DFT results

## TiNb4Mo3 [Im-3m]
r²SCAN results
net magnetic moment μ: 0.00 Bohr magnetons per atom

## Ga7SbSe20 [Cm], gap: HSE06, wavelength: 589, thickness: 500
r²SCAN with independent particles and HSE06's gap, where absorption reaches 1 per μm results
remark: by direct transitions alone, 0.27 eV above the indirect gap
photon energy at which the absorption coefficient reaches 1 μm⁻¹: 1.84 eV

## RbPrZnSe3 [Cmcm]
HSE results
remark: 4f levels left out
theoretical direct gap E_g^dir: 2.85 eV
theoretical electronic band gap E_g with SOC included: 2.76 eV

## YCu5 [F-43m]
r²SCAN results
V/N: 14.2 A^3/atom
measured: YCu5 (P6/mmm): volume = 14.81 Å³/atom (diffraction)

## Sr4MoO6 [R-3c], compare: mixture
LDA against the same mixture relaxed again results
LDA energy relative to the mixture of competing phases: 66 meV per atom

## Nd4V5Si4O22 [P-1]
r²SCAN+U results
decomposition energy per O2 released: 5.83 eV per molecule
weight fraction released as O2 in the first step: 0.6 %

## Ag4TeSe5 [I4/m]
r²SCAN results
bulk modulus B_0: 68 GPa

## TmNiIn4 [Cmcm]
r²SCAN results
V/N: 21.4 A^3/atom

## Sc3VO6 [Ia-3]
r²SCAN results
bulk modulus B_0: 186 GPa

## Zr4CoN2 [Cmcm], (130) surface
r²SCAN results
remark: on (130), with the saddle 0.03 eV below the gas
r2SCAN E_act for surface dissociation of H2 (gas-phase initial state): 0 eV

## alpha-zinc orthovanadate
r²SCAN results
ΔE_f: -2.16 eV per atom

## Sc3IrSi3 [Pnma]
r²SCAN results
surface energy γ of the lowest-energy face in its most stable termination: 1.41 J/m²
work function of the most stable termination of the lowest-energy surface: 2.90 eV

## Co2FeGa(1 1 0) surface [Fm-3m]
r²SCAN results
remark: on (110), nearest to Co and Fe
activation barrier E_a for H2O(ads) dissociation calculated with the r2SCAN functional: 0.58 eV
r2SCAN E_act for surface dissociation of H2O (gas-phase initial state): 0.17 eV
r2SCAN final-state (FS) energy of H2O split into neighbouring adsorbates: -0.99 eV
r2SCAN saddle-point energy for H2O dissociation: 0.167 eV

## zinc-blende ZnSe [F-43m]
QSGW with the vertex results
vertex-corrected QSGW band gap: 3.03 eV
minimum direct band gap from QSGW with vertex corrections: 3.03 eV
measured: band gap = 2.7 eV (zincblende, 298 K), band gap = 2.69 eV (bulk, UV-Vis absorption)

## SnGe7Te8 [R3m], Fe interstitial
r²SCAN+rVV10, against HSE06's band edges results
donor CTL below the CB minimum: 0.25 eV
ionization energy of the deepest defect level, measured from the nearer band edge: 0.25 eV

## TmRuZn [Imma]
r²SCAN results
bulk modulus B_0: 128 GPa